Calculated properties

1. monoclinic ordered Si₀.₅Ge₀.₅ (space group P2₁/m): DFT-PBEsol average volume per atom 21 A^3/atom
2. rhombohedral EuCd (space group R3̄m): MACE-MPA-0 (machine-learned potential) (remark: doubtful: it relaxed to a cell whose proportions differ from the given one's by over 8%) average volume per atom 34 A^3/atom
3. cubic NaAg₂ (space group Fd3̄m), at 2.5 gigapascals: PET-OMat-S (machine-learned potential) average volume per atom 20 A^3/atom [experiment: NaAg2 (Fd-3m) at ambient pressure: volume = 20.72 Å³/atom (diffraction)]
4. FeB-type TiSi, +1.5% [100] uniaxial strain: DFT-PBEsol DOS near EF (about ±0.2 eV) 0.308 states/eV per atom, ΔE vs. the undeformed cell 1.680 meV per atom, uniaxial stress σ (positive in tension) 2.543 GPa
5. CdF₂, nanosheet: DFT-r2SCAN conduction band minimum below the vacuum level 4.6 eV
6. demicheleite-(Cl) (BiSCl) (space group Pnma), +1% biaxial strain in the (001) plane, other dimensions held: DFT (LDA) electron band mass 0.81 m_0
7. ZrGeO4 (space group Pmmm): MACE-MPA-0 (machine-learned potential) average volume per atom 12 A^3/atom [experiment: ZrGeO4 (I41/a): volume = 10.41 Å³/atom (diffraction)]
8. orthorhombic WTiO₄ (space group Cmmm): DFT (LDA) (remark: doubtful: it includes the strain energy of another functional's geometry) E_f -2.9 eV per atom
9. monoclinic AuSbS₂ (space group C2/m), at 1.5 gigapascals: DFT-PBE average volume per atom 21 A^3/atom
10. Si2CN4 (space group Aea2), +1.2% biaxial strain in the (001) plane: GFN1-xTB (tight binding) theoretical electronic band gap 3.8 eV
11. cubic double perovskite Sr₂GaSbO₆: DFT-r2SCAN density 6.265 g/cc, mean nearest-neighbour distance 2.134 Å, length of lattice vector a 7.887 Å, mean distance d_avg of the 6 nearest atoms from the Ga site 1.974 Å [experiment: a = 7.892 Å (cubic); Sr2GaSbO6 (tetragonal, I4/m): density = 6.22 g/cm³]
12. rhombohedral ScGaSe₂Te (space group R3m): PBE+D3(BJ) (remark: doubtful: the gap is so narrow that the bands may be crossed or inverted) theoretical electronic band gap 0.1 eV